DFT results

monoclinic HfZrO4 (#11) by DFT (LDA) => conduction-band effective mass 0.80 mₑ
rhombohedral AgLiCl2 (#166), under uniaxial strain of +1% in the [0001] direction, other dimensions fixed by HSE06@PBE => calculated Eg^dir 4.544 eV
monoclinic KAgGeS3 (#4) by DFT-r2SCAN (remark: doubtful) => lattice parameter a 7.060 Å
orthorhombic AgBiSCl2 (#63) by PBEsol+D3(BJ) => conduction-band effective mass 0.34 mₑ
GaPO4 (I-4) by DFT-PBE => calculated E_gap 4.66 eV; vs lab value: GaPO4 (P3121): band gap = 7.1 eV
trigonal CuNiSe2 (#156), biaxially strained by -1% in the (0001) plane by DFT-PBEsol => mean density of states in a window of roughly ±0.4 eV centred on EF 0.523 states/eV per atom, energy difference ΔE with respect to the unstrained lattice 1.946 meV atom⁻¹, average in-plane normal stress (+ tensile, − compressive) -1.633 GPa
orthorhombic TaRuRhCo (#47) by PET-OMat-S (machine-learned potential) => volume 13.9 A^3/atom
tetragonal TlAlSb2 (#115) by DFT-PBEsol => compression modulus 44 GPa